Calculated properties

Q: What does GLLB-SC give for Ba1 H1 Mg1 P1 [#129]?
A: The theoretical Eg is 3.26 eV.

Q: What does HSE06 hybrid DFT give for a (112̄0) slab of Cu1 Nb1 Pt1 (thickness ~9 Å, Mn replacing the outermost Cu atoms)?
A: The theoretical Eg is 0.00 eV.

Task: estimate the HISS result for the (001) surface of K4InBr5 [I4/m] (9.8 Å film).
Answer: theoretical Eg 4.20 eV

Q: What does HSE06 hybrid DFT give for the (100) surface of Zr3SiN [Cmcm] (5.1 Å film)?
A: The theoretical Eg is 0.00 eV.

Task: estimate the DFT (PBEsol) result for the (112̄0) facet of Cs1 S2 Yb1 [#166] (4.0 Å thin film) (remark: 4f levels left out).
Answer: theoretical Eg 2.93 eV

Task: estimate the HSE06 hybrid DFT result for Sc4 Zn1 Zr1 [#123].
Answer: theoretical Eg 0.00 eV

Q: What does vdW-DF-C09 give for the (112̄0) facet of As2 Au1 Ba2 Cu1 [#187] (11.0 Å thin film)?
A: The theoretical Eg is 0.15 eV.

Task: estimate the LDA+U result for the (100) facet of F5 Ni1 Y1 [#15] (8.1 Å thin film) (remark: not the ground state).
Answer: theoretical Eg 3.17 eV

Task: estimate the HSE06 hybrid DFT result for Ag5Cu [P-3m1].
Answer: theoretical Eg 0.00 eV

Task: estimate the HSE06 hybrid DFT result for C3 Ti2 V1 [#139].
Answer: theoretical Eg 0.00 eV

Task: estimate the r²SCAN+D3(BJ) result for the (100) surface of beta-PtO2 [Pnnm] (8.9 Å film).
Answer: theoretical Eg 0.00 eV
In the lab, PtO2 (P-3m1) shows a band gap of 1.3 eV (film, optical).

Task: estimate the r²SCAN+D3(BJ) result for the (100) surface of Cd3SnSe4 [I-42m] (12.5 Å film).
Answer: theoretical Eg 0.73 eV

Q: What does HSE06 hybrid DFT give for the (112̄0) facet of Ag1 Au2 Sr1 Zn2 [#164] (6.7 Å thin film)?
A: The theoretical Eg is 0.00 eV.

Task: estimate the HSE06 hybrid DFT result for the (110) surface of La2AgCu [P4/mmm] (13.1 Å film).
Answer: theoretical Eg 0.00 eV

Task: estimate the SCAN+rVV10 result for Ag6 Cs1 Rb1 Te4 [#12].
Answer: theoretical Eg 1.73 eV

Q: What does HISS give for the (100) facet of Cd1 Hg2 Se5 Zn2 [#44] (8.3 Å thin film)?
A: The theoretical Eg is 1.99 eV.

Task: estimate the v2-sregTM result for the (101̄0) facet of Al3 Nb1 Ti2 [#164] (7.8 Å thin film).
Answer: theoretical Eg 0.00 eV

Task: estimate the HISS result for the (112̄0) facet of Sn3 Sr1 Ti1 [#194] (6.9 Å thin film).
Answer: theoretical Eg 0.00 eV

Task: estimate the DFT (PBEsol) result for the (110) surface of Zr4AuAg [P4/mmm] (9.2 Å film).
Answer: theoretical Eg 0.00 eV

Task: estimate the HSE06 hybrid DFT result for the (110) facet of Ba1 In1 Sr1 [#216] (14.4 Å thin film).
Answer: theoretical Eg 0.00 eV

Q: What does HSE06 hybrid DFT give for a (010) slab of Cr2 O3 (thickness ~8 Å, V replacing the outermost Cr atoms) (remark: doubtful: the run may have ended in a false, metastable or unconverged electronic or spin state)?
A: The theoretical Eg is 0.00 eV.

Task: estimate the DFT (PBEsol) result for the (010) facet of B1 Mn2 [#70] (5.3 Å thin film) (remark: doubtful).
Answer: theoretical Eg 0.00 eV
Experimentally, bulk B1 Mn2 (phase not stated) has a band gap of 0 eV (a metal, no gap).

Task: estimate the r²SCAN+rVV10 result for Mn6GeSi [Pm-3].
Answer: theoretical Eg 0.00 eV

Q: What does HSE06 hybrid DFT give for a (010) slab of As1 Ni1 Sc2 (slab thickness of about 9 Å, indexed in the ordered cell, Ni atoms nearest the surface replaced with Pd)?
A: The theoretical Eg is 0.00 eV.

Task: estimate the HSE06 hybrid DFT result for a (110) slab of Ca2 Y1 Zn3 (~8 Å thick).
Answer: theoretical Eg 0.00 eV

Task: estimate the SG4 result for the (110) facet of O2 Ta1 [#88] (3.4 Å thin film).
Answer: theoretical Eg 0.00 eV
In the lab, O2 Ta1 (P42/mnm) shows a band gap of 0.3 eV (film, spectroscopic ellipsometry).

Q: What does r2SCAN meta-GGA give for thiospinel FeRh₂S₄?
A: The theoretical Eg is 0.00 eV.

Q: What does HISS give for the (100) facet of Au2 Co1 La5 [#55] (13.5 Å thin film)?
A: The theoretical Eg is 0.00 eV.

Task: estimate the DFT (PBEsol) result for In2 Sb1 Se1 [#123].
Answer: theoretical Eg 0.00 eV

Task: estimate the PBEsol+D3(BJ) result for the (100) facet of ordered GaP₀.₂As₀.₈ [#44] (6.0 Å thin film).
Answer: theoretical Eg 0.31 eV
When GaP0.2As0.8 (alloy, F-43m) is measured, the band gap is 1.67 eV (polycrystal, 1e+17 carriers per cm³, 300 K, direct, electroreflectance).

Task: estimate the LDA+SOC result for a (001) slab of In1 Se1 (thickness ~9 Å, Al replacing the outermost In atoms).
Answer: theoretical Eg 0.00 eV

Task: estimate the HSE06 hybrid DFT result for the (112̄0) facet of Se2 Sn1 Ta1 [#187] (5.1 Å thin film).
Answer: theoretical Eg 0.00 eV